DFT results

[GGA-PBE] cubic W3Ti [Fm-3m] (remark: doubtful: it includes the strain energy of another functional's geometry): formation energy = -0.05 eV per atom
[r²SCAN] trigonal Cd2SSe [P3m1]: lattice constant a = 4.254 Å, lattice constant c = 13.87 Å
[HSE06@PBE] rhombohedral ZnCdSe2 (11-20) surface [R3m], 4.1 Å slab: ionization potential = 6.40 eV
[r2SCAN+rVV10] 21R-SiC [R3m], B at the C position (BC) (site 1 of 7), 14.3% B-doped: theoretical gap between filled and empty levels = 0.000 eV
[GGA-PBEsol] monoclinic InScYN3 [C2/m]: volume = 12.7 Å³ per atom
[GGA-PBEsol] ZrTi3SO7 [Cm]: mean electron effective mass = 1.65 electron masses
[GGA-PBE] Mn2GaAl [Pmmm]: volume = 13.3 Å³ per atom
[HSE] monoclinic Ga3In3AsP5 [Cm] (remark: doubtful: it includes the strain energy of another functional's geometry): energy of mixing from InGaAs2 and InGaP2 in the R3m structure = 10.43 meV/atom
[PET-OMat-S (machine-learned potential)] rhombohedral Al2AsSb (11-20) surface [R3m], 8.5 Å slab: surface energy = 0.55 J/m²
[PET-OMat-S (machine-learned potential)] Ti2HfCN2 [Imm2] (remark: without LO-TO splitting): highest zone-center phonon frequency = 659 cm⁻¹
[GGA-PBE] hcp Cu [P63/mmc], (0001) surface, 4.1 Å film (remark: doubtful: it includes the strain energy of another functional's geometry): surface energy = 1.25 J/m² [observed: Cu (Fm-3m): mean surface energy = 1.78 J/m²]
[GGA-PBE] monoclinic MoTe2 [P2_1/m], two-dimensional crystal, 1 monolayer: work function = 4.50 eV [observed: MoTe2 (1T' (monoclinic), P21/m): work function = 4.5 eV (film, UPS)]
[GGA-PBE] orthorhombic WSi2 [Fmmm]: density of states within about 0.4 eV of the Fermi level = 0.129 states/eV per atom
[GGA-PBEsol] trigonal Ir2RuSi6 [P-3m1], neutral vacancy on the Si sublattice (VSi) (next to 1 Ir, 3 Ru and 6 Si), pure-element reservoirs, 36-atom supercell: formation energy = 1.36 eV
[GGA-PBEsol] cubic Bi3Sr4 [I-43d], neutral Bi interstitial (Bi_i), periodic cell with 28 atoms: largest shift of a host atom = 0.406 Å
[PBE+D3(BJ)] tetradymite-type Sb2SeTe2, two-dimensional crystal, 1 monolayer: electron affinity = 4.22 eV
[r²SCAN] rutile TiO2: lattice constant a = 4.602 Å, lattice constant c = 2.961 Å [observed: a = 4.594, c = 2.959 Å (rutile)]
[GGA-PBE] Ga2Al2N3P [Cm], neutral N-on-P antisite, 32-atom cell: density of states within about 0.4 eV of the Fermi level = 0.025 states/eV per atom
[rev-vdW-DF2] trigonal W3NbS7Se [P3m1], Cl at the S position (ClS) (site 1 of 7), 1 out of 21 (remark: doubtful: the average over energy may be far from the value at the Fermi level itself, and can even change the other way): density of states within about 0.4 eV of the Fermi level = 0.190 states/eV per atom
[LDA] CaF2, film with its surfaces parallel to the (010) planes, thickness ≈ 8 Å, Br substituted for the outermost F: electron affinity = 4.08 eV
[r²SCAN] trigonal CdZn2Hg3S3Se3 (10-10) surface [P31m], 12.4 Å slab: ionization potential = 5.93 eV
[GGA-PBEsol] hexagonal Mn3Zn2O8 [P6_3mc], Cu at the Zn position (CuZn) (6-fold site), 1 out of 4: substitution energy = 2.00 eV
[GGA-PBE] orthorhombic Ga3AlAs2P2 [Cmm2]: volume = 22.5 Å³ per atom
[r²SCAN] monoclinic Sn2Si5Ge7 [Cm], Al at the Si position (AlSi) (site 3 of 3), 1 out of 10 (remark: doubtful): substitution energy = 0.08 eV
[HSE06@PBE] AlN [Fm-3m]: theoretical band gap = 6.08 eV [observed: AlN (phase not stated): band gap = 6.2 eV (298 K, second group's measurement, ±0.1 eV, optical absorption)]
[PBE+D3(BJ)] tetragonal Ge2CO2 [I-4m2], F at the O position (FO), biaxially strained by -0.5% in the ordered crystal's own (001) plane, 1 out of 10: lattice constant a = 3.115 Å, lattice constant c = 12.89 Å, mean distance from the doped site to its 2 nearest neighbours = 1.976 Å, change in volume per atom = 2.166 %
[GGA-PBEsol] wurtzite InSb (11-20) surface, 4.7 Å slab: theoretical smallest direct gap = 1.396 eV [observed: bulk InSb (zincblende, F-43m): band gap = 0.17 eV (300 K)]
[GGA-PBE] tetragonal TiHfPb2O6 [I4/m]: formation energy = -2.45 eV per atom
[PBE+D3] monoclinic AlGaS3 (001) surface [C2/m], 20.3 Å slab (remark: doubtful: it includes the strain energy of another functional's geometry): surface energy = 0.81 J/m²
[PBEsol+D3(BJ)] Ag, film with its surfaces parallel to the (0001) planes, thickness ≈ 7 Å, Au substituted for the outermost Ag (remark: doubtful): work function = 5.15 eV
[PET-OMAD-S (machine-learned potential)] LaB6 [Pm-3m], (111) surface, 11.9 Å film: surface energy = 1.46 J/m²
[r²SCAN] tetragonal GeCS4 [I-4], Al at the Ge position (AlGe), 1 out of 5: lattice constant a = 5.352 Å, lattice constant c = 8.232 Å, mean distance from the doped site to its 4 nearest neighbours = 2.273 Å, change in volume per atom = -0.566 %